Q: What does Boltzmann equation in PET-MAD, on a structure that the potential relaxed and DFT didn't give for Ru3RhSb9Te3 (R3) (temperature: 300, grain: 50)?
A: The coherence (tunnelling) conductivity normalised to total κL at 300 K (BTE, MLIP force constants) is 1.18 %, the fractional four-phonon scattering rate Γ4/Γ_tot of heat-carrying phonons at 300 K from the Boltzmann transport equation (BTE) using an ML interatomic potential is 3.2 %, the mean free path above which phonons carry half of the heat at 300 K (Boltzmann transport, machine-learned potential) is 205.3 nm, the aa component of the lattice thermal conductivity tensor at 300 K (phonon Boltzmann equation, ML interatomic potential) is 10.74 W m⁻¹ K⁻¹, the MLIP-based phonon thermal conductivity in the b direction at 300 K from Boltzmann transport theory is 10.74 W m⁻¹ K⁻¹ and the c-axis κ_lat at 300 K from Boltzmann transport with a machine-learned force field is 11.45 W m⁻¹ K⁻¹.

Task: estimate the Boltzmann equation in PET-OMat, on a structure that the potential relaxed and DFT didn't result for rhombohedral MgNiO2 (R-3m, rhombohedral) (temperature: 300).
Answer: coherence (tunnelling) conductivity normalised to total κL at 300 K (BTE, MLIP force constants) 3.14 %, fractional four-phonon scattering rate Γ4/Γ_tot of heat-carrying phonons at 300 K from the Boltzmann transport equation (BTE) using an ML interatomic potential 7.2 %, mean free path above which phonons carry half of the heat at 300 K (Boltzmann transport, machine-learned potential) 18.2 nm, aa component of the lattice thermal conductivity tensor at 300 K (phonon Boltzmann equation, ML interatomic potential) 17.35 W m⁻¹ K⁻¹, MLIP-based phonon thermal conductivity in the b direction at 300 K from Boltzmann transport theory 17.35 W m⁻¹ K⁻¹ and c-axis κ_lat at 300 K from Boltzmann transport with a machine-learned force field 10.34 W m⁻¹ K⁻¹

Q: What does Boltzmann equation in PET-MAD, on a structure that the potential relaxed and DFT didn't give for rhombohedral Sc2Al4WO12 (R-3, rhombohedral) (temperature: 300)?
A: The coherence (tunnelling) conductivity normalised to total κL at 300 K (BTE, MLIP force constants) is 6.58 %, the fractional four-phonon scattering rate Γ4/Γ_tot of heat-carrying phonons at 300 K from the Boltzmann transport equation (BTE) using an ML interatomic potential is 2.0 %, the mean free path above which phonons carry half of the heat at 300 K (Boltzmann transport, machine-learned potential) is 57.3 nm, the aa component of the lattice thermal conductivity tensor at 300 K (phonon Boltzmann equation, ML interatomic potential) is 10.31 W m⁻¹ K⁻¹, the MLIP-based phonon thermal conductivity in the b direction at 300 K from Boltzmann transport theory is 10.31 W m⁻¹ K⁻¹ and the c-axis κ_lat at 300 K from Boltzmann transport with a machine-learned force field is 9.83 W m⁻¹ K⁻¹.

Q: What does Boltzmann equation in PET-MAD, on a structure that the potential relaxed and DFT didn't give for trigonal Mg3Sb2 (P-3m1, trigonal) (temperature: 300)?
A: The coherence (tunnelling) conductivity normalised to total κL at 300 K (BTE, MLIP force constants) is 9.76 %, the fractional four-phonon scattering rate Γ4/Γ_tot of heat-carrying phonons at 300 K from the Boltzmann transport equation (BTE) using an ML interatomic potential is 13.2 %, the mean free path above which phonons carry half of the heat at 300 K (Boltzmann transport, machine-learned potential) is 7.7 nm, the aa component of the lattice thermal conductivity tensor at 300 K (phonon Boltzmann equation, ML interatomic potential) is 1.28 W m⁻¹ K⁻¹, the MLIP-based phonon thermal conductivity in the b direction at 300 K from Boltzmann transport theory is 1.28 W m⁻¹ K⁻¹ and the c-axis κ_lat at 300 K from Boltzmann transport with a machine-learned force field is 1.52 W m⁻¹ K⁻¹.
As measured, Mg3Sb2 (P-3m1) has a thermal conductivity of 1.55 W/(m K) (single crystal, in the basal plane, steady state below 300 K) and a thermal conductivity of 2.08 W/(m K) (295 K).